PBEsol gives iridium silicide (IrSi) (space group No. 62) (keeping the NiSi lattice) a density of states within about 0.2 eV of the Fermi level of 0.490 states/eV per atom.
WC predicts that AlB2-type NbB2 (space group No. 191) (uniaxial strain ∥ [0001]: +1%, transverse dimensions constant) has a density of states within about 0.2 eV of the Fermi level of 0.343 states/eV per atom, a mean Fermi velocity of 8.200 10⁵ m/s, an energy relative to the unstrained cell of 1.289 meV/atom and a uniaxial stress, positive in tension of 4.606 GPa.
PBEsol predicts that hcp La (under an applied pressure of 2 GPa) has a density of states within about 0.2 eV of the Fermi level of 1.695 states/eV per atom, a Drude plasma energy (mean over directions) of 5.798 eV, a Drude plasma energy (in the basal plane) of 5.563 eV, a Drude plasma energy (along c) of 6.240 eV, a resistivity times mean free path, ρλ (mean over directions) of 7.582 10⁻¹⁶ Ω m² and a resistivity times mean free path, ρλ (in the basal plane) of 8.109 10⁻¹⁶ Ω m².
PBEsol gives alpha-Al a density of states within about 0.2 eV of the Fermi level of 0.407 states/eV per atom, a mean Fermi velocity of 14.27 10⁵ m/s, a Drude plasma energy (mean over directions) of 12.39 eV and a resistivity times mean free path, ρλ (mean over directions) of 5.068 10⁻¹⁶ Ω m². Experimentally, it has a plasma energy of 14.98 eV and a product of resistivity and mean free path of 7.6 10⁻¹⁶ Ω m² (single crystal, by Fuchs' model, residual resistivity against thickness).
r2SCAN gives the Ti-Cu-Al compound TiCuAl (space group No. 107) a density of states within about 0.2 eV of the Fermi level of 0.655 states/eV per atom and a mean Fermi velocity of 3.266 10⁵ m/s.
r2SCAN gives bcc V (under an applied pressure of 12 GPa) a density of states within about 0.2 eV of the Fermi level of 1.619 states/eV per atom and a mean Fermi velocity of 4.299 10⁵ m/s.
PBEsol predicts that CrB-type NbB (space group No. 63) (uniaxial strain ∥ [010]: +1%, transverse dimensions constant) has a density of states within about 0.2 eV of the Fermi level of 0.244 states/eV per atom, a mean Fermi velocity of 5.887 10⁵ m/s, a Drude plasma energy (mean over directions) of 4.848 eV, a resistivity times mean free path, ρλ (mean over directions) of 13.90 10⁻¹⁶ Ω m², an energy relative to the unstrained cell of 1.892 meV/atom and a uniaxial stress, positive in tension of 5.298 GPa.
PBE gives TiTaSi2 (space group P4/mmm) a density of states within about 0.2 eV of the Fermi level of 0.575 states/eV per atom and a mean Fermi velocity of 4.197 10⁵ m/s.
r2SCAN predicts that ordered Hf0.5Ti0.5N (space group No. 187) (keeping the HfZrN2 lattice) has a density of states within about 0.2 eV of the Fermi level of 0.315 states/eV per atom.
r²SCAN+SOC predicts that tantalum molybdenum nitride (TaMo3N4) (space group No. 187) has a density of states within about 0.2 eV of the Fermi level of 0.321 states/eV per atom.
PBEsol predicts that SrSn2Sb2 (space group P-3m1) (on the lattice of SrZn2Sb2) has a density of states within about 0.2 eV of the Fermi level of 0.388 states/eV per atom, a Drude plasma energy (mean over directions) of 4.209 eV, a Drude plasma energy (in the basal plane) of 3.689 eV, a Drude plasma energy (along c) of 5.092 eV, a resistivity times mean free path, ρλ (mean over directions) of 20.48 10⁻¹⁶ Ω m² and a resistivity times mean free path, ρλ (in the basal plane) of 25.52 10⁻¹⁶ Ω m².
PBEsol predicts that C15 LaPt2 (space group Fd-3m) has a density of states within about 0.2 eV of the Fermi level of 0.368 states/eV per atom, a Drude plasma energy (mean over directions) of 3.021 eV and a resistivity times mean free path, ρλ (mean over directions) of 24.57 10⁻¹⁶ Ω m².
r2SCAN predicts that AuBiIn (space group F-43m) has a density of states within about 0.2 eV of the Fermi level of 0.578 states/eV per atom and a mean Fermi velocity of 8.333 10⁵ m/s.
vdW-DF-C09 gives AuGa2 (space group Fm-3m) (+1.5% biaxial strain in the (001) plane) a density of states within about 0.2 eV of the Fermi level of 0.322 states/eV per atom, a mean Fermi velocity of 11.40 10⁵ m/s and a mean in-plane stress, positive in tension of 0.763 GPa.
RPBE gives WHfN2 (space group P-6m2) (on the lattice of WMoN2) a density of states within about 0.2 eV of the Fermi level of 0.176 states/eV per atom and a mean Fermi velocity of 2.856 10⁵ m/s.
r2SCAN predicts that titanium sulfide (TiS) (space group No. 187) (remark: doubtful) has a density of states within about 0.2 eV of the Fermi level of 0.163 states/eV per atom.
PBEsol predicts that hcp Cd (space group P63/mmc) (at 1 GPa) has a density of states within about 0.2 eV of the Fermi level of 0.213 states/eV per atom and a mean Fermi velocity of 14.44 10⁵ m/s.
PBE predicts that Ti2CIn (space group P63/mmc) has a density of states within about 0.2 eV of the Fermi level of 0.304 states/eV per atom.
r2SCAN predicts that Mo3Ni (space group Pm-3m) has a density of states within about 0.2 eV of the Fermi level of 0.786 states/eV per atom, a mean Fermi velocity of 5.460 10⁵ m/s, a shear modulus (Hill average) of 77.57 GPa, a Young's modulus (Hill average) of 211.3 GPa, an elastic constant C11 of 297.2 GPa and an elastic constant C12 of 233.9 GPa.
PBE predicts that magnesium aluminum silicide (MgAlSi) (space group No. 129) has a density of states within about 0.2 eV of the Fermi level of 0.376 states/eV per atom.
r2SCAN predicts that SrSnP (space group P4/nmm) has a density of states within about 0.2 eV of the Fermi level of 0.263 states/eV per atom.
PBEsol gives the Pt-Cu-Al compound PtCu2Al (space group No. 225) (keeping the ZrCu2Al lattice) a density of states within about 0.2 eV of the Fermi level of 0.353 states/eV per atom, a mean Fermi velocity of 9.653 10⁵ m/s, an elastic constant C11 of 75.05 GPa, an elastic constant C12 of 101.2 GPa and an elastic constant C44 of 56.00 GPa.
vdW-DF-cx gives fluorite-type CoSi2 (space group Fm-3m) (at 15 GPa) a density of states within about 0.2 eV of the Fermi level of 0.321 states/eV per atom and a mean Fermi velocity of 7.801 10⁵ m/s.
PBE gives titanium molybdenum nitride (TiMoN) (space group No. 109) a density of states within about 0.2 eV of the Fermi level of 0.823 states/eV per atom.
r2SCAN predicts that rhombohedral Sb (under an applied pressure of 1.5 GPa) (remark: doubtful) has a density of states within about 0.2 eV of the Fermi level of 0.106 states/eV per atom.
r2SCAN predicts that δ-AuSn has a density of states within about 0.2 eV of the Fermi level of 0.314 states/eV per atom, a mean Fermi velocity of 12.02 10⁵ m/s, a Drude plasma energy (mean over directions) of 7.487 eV, a Drude plasma energy (in the basal plane) of 7.698 eV, a Drude plasma energy (along c) of 7.044 eV and a resistivity times mean free path, ρλ (mean over directions) of 10.96 10⁻¹⁶ Ω m².
LAK predicts that ordered Nb0.5Ta0.5C (space group No. 166) has a density of states within about 0.2 eV of the Fermi level of 0.319 states/eV per atom and a mean Fermi velocity of 7.969 10⁵ m/s.
PBE predicts that the Ni-Cu compound NiCu3 (space group No. 123) has a density of states within about 0.2 eV of the Fermi level of 0.548 states/eV per atom and a mean Fermi velocity of 5.111 10⁵ m/s.
LDA gives ordered MoGe0.5Si0.5 (space group No. 225) a density of states within about 0.2 eV of the Fermi level of 1.115 states/eV per atom and a mean Fermi velocity of 4.525 10⁵ m/s.
optB88-vdW gives V2CN (space group No. 187) a density of states within about 0.2 eV of the Fermi level of 0.589 states/eV per atom, a mean Fermi velocity of 3.887 10⁵ m/s, a shear modulus (Hill average) of 101.3 GPa, a Young's modulus (Hill average) of 268.5 GPa, a Poisson's ratio (Hill average) of 0.326 and a longitudinal speed of sound in a polycrystal of 8.741 km/s.
PBEsol predicts that the Sc-Zn compound ScZn (space group No. 227) (keeping the LiZn lattice) has a density of states within about 0.2 eV of the Fermi level of 1.759 states/eV per atom, a mean Fermi velocity of 1.976 10⁵ m/s, a Drude plasma energy (mean over directions) of 4.608 eV and a resistivity times mean free path, ρλ (mean over directions) of 6.139 10⁻¹⁶ Ω m².
r2SCAN gives TaMo (space group Cmmm) (on the lattice of WMo) a density of states within about 0.2 eV of the Fermi level of 0.607 states/eV per atom, a mean Fermi velocity of 7.442 10⁵ m/s, a Drude plasma energy (mean over directions) of 8.311 eV and a resistivity times mean free path, ρλ (mean over directions) of 6.502 10⁻¹⁶ Ω m².